Computed values

formula & symmetry & case & method & remark & result & expt. \\
\hline
In & P63/mmc & - & PBEsol & - & lattice constant a 3.302 Å; lattice constant c 10.85 Å; density 7.442 g/cm³; mean distance to the nearest neighbour 3.302 Å; shortest distance between two atoms 3.302 Å & In (A6, I4/mmm): density 7.31 g/cm³ (298 K) \\
cubic LaBi$_{3}$ & Pm$\bar{3}$m & - & PBE & - & lattice constant a 5.025 Å; density 10.02 g/cm³; mean distance to the nearest neighbour 3.553 Å; shortest distance between two atoms 3.553 Å & a = 4.99 Å \\
tetragonal HfAl & P4/mmm & Nb$_{Hf}$ defect, doped with 6.25% niobium & r2SCAN & - & lattice constant a 2.976 Å; lattice constant c 4.160 Å; mean distance from the doped site to its 12 nearest neighbours 2.934 Å; change in volume per atom -0.578 % & - \\
hexagonal BaPt$_{5}$ & P6/mmm & at a (0001) biaxial strain of -1.5% & PBE & - & lattice constant a 5.520 Å; lattice constant c 4.406 Å & unstrained BaPt5 (CaCu5 type, P6/mmm): a = 5.505, c = 4.337 Å (X-ray powder diffraction) \\
BaTeO3 & P21/m & - & PBEsol & doubtful & lattice constant a 4.509 Å & a = 4.633, b = 5.943, c = 7.104 Å (X-ray diffraction, on the paper's own axes) \\
NaTiWO$_{4}$ & - & sheet & PBEsol & - & lattice constant a 2.869 Å; height between the outermost atoms 8.063 Å & - \\
rhombohedral ordered Ga$_{0.5}$Al$_{0.5}$Sb & R3m & - & PBE & - & lattice constant a 4.400 Å; lattice constant c 21.53 Å & - \\
Be₃ZnTe₄ & R3m, no. 160 & Ag on the Be site (site 1 of 3), 1/12 substitution & PBEsol & - & lattice constant a 4.066 Å; lattice constant c 40.21 Å; mean distance from the doped site to its 4 nearest neighbours 2.662 Å; change in volume per atom 1.855 % & - \\
monoclinic Ga$_{2}$Al$_{2}$SiO$_{8}$ & Cm & N$_{O}$ defect (next to 2 Al and 1 Si), doped with 6.25% nitrogen & r2SCAN & - & lattice constant a 12.07 Å; lattice constant b 2.913 Å; lattice constant c 9.203 Å; mean distance from the doped site to its 3 nearest neighbours 1.865 Å; change in volume per atom 1.136 % & - \\
β-cesium chromium trichloride & - & - & PBEsol & not the ground state & lattice constant a 12.41 Å; lattice constant b 7.111 Å; lattice constant c 6.125 Å; density 3.580 g/cm³; mean distance to the nearest neighbour 2.613 Å; β of the conventional cell 91.06 ° & - \\
Sb4Te5Se & P1 & Bi substituting for Te (site 2 of 5), 1 in 20 & PBEsol & - & lattice constant a 4.229 Å; lattice constant b 7.320 Å; lattice constant c 10.18 Å; mean distance from the doped site to its 3 nearest neighbours 3.055 Å; change in volume per atom -0.324 % & - \\
VSnS2Se2 & Pm & - & PBE+D3(BJ) & - & lattice constant a 5.703 Å; lattice constant b 3.459 Å; lattice constant c 6.487 Å; density 5.086 g/cm³; mean distance to the nearest neighbour 2.446 Å; β of the conventional cell 91.91 ° & - \\
orthorhombic ordered MoS$_{1.5}$Te$_{0.5}$ & Pmn2$_{1}$ & - & rev-vdW-DF2 & - & lattice constant a 3.252 Å; lattice constant b 13.14 Å; lattice constant c 5.593 Å & - \\
monoclinic Li$_{2}$Mn$_{3}$NbO$_{8}$ & C2/m & - & PBE & - & lattice constant a 10.06 Å; lattice constant b 6.144 Å; lattice constant c 6.146 Å & - \\
trigonal ordered Hf$_{0.5}$Zr$_{0.5}$S$_{2}$ & P$\bar{3}$m1 & I$_{S}$ defect (site 3 of 4), 1-in-24 replacement & PBE+D3(BJ) & - & lattice constant a 3.619 Å; lattice constant c 23.38 Å; mean distance from the doped site to its 3 nearest neighbours 2.971 Å; change in volume per atom 2.083 % & - \\
rhombohedral Hf$_{2}$ZrCN & R3m & - & PBE & - & lattice constant a 3.285 Å; lattice constant c 23.61 Å & - \\
HgZn3S2Se2 & Amm2 & Sb substituting for S (next to 4 Zn), 25% Sb & PBEsol & - & lattice constant a 4.070 Å; lattice constant b 8.088 Å; lattice constant c 11.25 Å; mean distance from the doped site to its 4 nearest neighbours 2.554 Å; change in volume per atom 4.341 % & - \\
hexagonal In$_{2}$GaN$_{3}$ & P6$_{3}$mc & C$_{N}$ defect (next to 1 Ga and 3 In), doped with 16.7% carbon & PBEsol & - & lattice constant a 3.405 Å; lattice constant c 17.06 Å; mean distance from the doped site to its 4 nearest neighbours 2.134 Å; change in volume per atom 1.165 % & - \\
orthorhombic WSiGe & Pmmn & - & PBEsol & - & lattice constant a 3.252 Å; lattice constant b 8.008 Å; lattice constant c 6.530 Å; density 11.12 g/cm³; mean distance to the nearest neighbour 2.624 Å; shortest distance between two atoms 2.599 Å & - \\
orthorhombic SrAg$_{2}$ & Imma & Zr$_{Sr}$ defect, 1-in-8 replacement & r2SCAN & - & lattice constant a 4.795 Å; lattice constant b 7.614 Å; lattice constant c 8.143 Å; mean distance from the doped site to its 16 nearest neighbours 3.454 Å; change in volume per atom -3.117 % & - \\
hexagonal V$_{2}$InC & P6$_{3}$/mmc & Cl$_{C}$ defect, (0001) biaxial strain ε$_{∥}$ = +1.5% (ordered-cell indexing), 12.5% Cl & PBEsol & - & lattice constant a 3.029 Å; lattice constant c 13.45 Å; mean distance from the doped site to its 6 nearest neighbours 2.203 Å; change in volume per atom 1.021 % & - \\
orthorhombic LaPtInSi$_{2}$ & Pmm2 & Ge$_{Si}$ defect (site 3 of 4), doped with 25% germanium & PBE & - & lattice constant a 4.443 Å; lattice constant b 4.493 Å; lattice constant c 10.53 Å; mean distance from the doped site to its 5 nearest neighbours 2.673 Å; change in volume per atom 1.840 % & - \\
HfZr5N6 & Pmmm & - & PBEsol & - & lattice constant a 3.210 Å; lattice constant b 4.538 Å; lattice constant c 9.651 Å & - \\
Co4Pt2Ni & C2/m & - & PBEsol & - & lattice constant a 8.509 Å; lattice constant b 2.610 Å; lattice constant c 7.542 Å; density 13.61 g/cm³; mean distance to the nearest neighbour 2.458 Å; β of the conventional cell 94.11 ° & - \\
orthorhombic ordered Hf$_{0.5}$Ti$_{0.5}$O$_{2}$ & P2$_{1}$2$_{1}$2 & - & PBE & - & lattice constant a 4.732 Å; lattice constant b 5.114 Å; lattice constant c 5.677 Å & - \\
tetragonal ThBiSe & P4/nmm & - & r2SCAN & - & lattice constant a 4.388 Å; lattice constant c 8.839 Å; density 10.15 g/cm³; mean distance to the nearest neighbour 3.034 Å; shortest distance between two atoms 2.999 Å & - \\
trigonal In$_{3}$Ga$_{3}$P$_{5}$As & P3m1 & - & PBE & - & lattice constant a 4.077 Å; lattice constant c 20.08 Å & - \\
tetragonal Ta$_{2}$Ga$_{3}$ & P4/m & - & PBE & - & lattice constant a 6.398 Å; lattice constant c 4.047 Å & - \\
ZrTi3Si8 & Amm2 & Ga substituting for Si (next to 4 Si and 4 Ti), 1 in 24 & r2SCAN & - & lattice constant a 7.176 Å; lattice constant b 3.582 Å; lattice constant c 13.92 Å; mean distance from the doped site to its 8 nearest neighbours 2.640 Å; change in volume per atom 0.356 % & - \\
cubic antiperovskite Na$_{3}$OCl & - & - & r2SCAN & - & lattice constant a 4.457 Å & a = 4.496 Å (antiperovskite) \\
InGa2Sb3 & I-4m2 & - & LDA & - & lattice constant a 4.381 Å; lattice constant c 18.58 Å; density 5.769 g/cm³; mean distance to the nearest neighbour 2.661 Å; shortest distance between two atoms 2.639 Å & - \\
tetragonal YSc$_{2}$InN$_{4}$ & I$\bar{4}$m2 & C$_{N}$ defect (next to 1 In, 3 Sc and 2 Y), 1-in-16 replacement & PBE & - & lattice constant a 4.693 Å; lattice constant c 9.328 Å; mean distance from the doped site to its 6 nearest neighbours 2.348 Å; change in volume per atom 0.687 % & - \\